{"compound": "cotunnite-type PbBr2", "method": "hybrid DFT (HSE06)", "volume per atom [Å3/atom]": 32.4, "experimental value": "volume 30.34 Å³/atom (diffraction)"}
{"compound": "olivine Tm2ZnS4", "method": "vdW-DF-cx", "volume per atom [Å3/atom]": 22.7, "experimental value": "volume 23.21 Å³/atom (diffraction)"}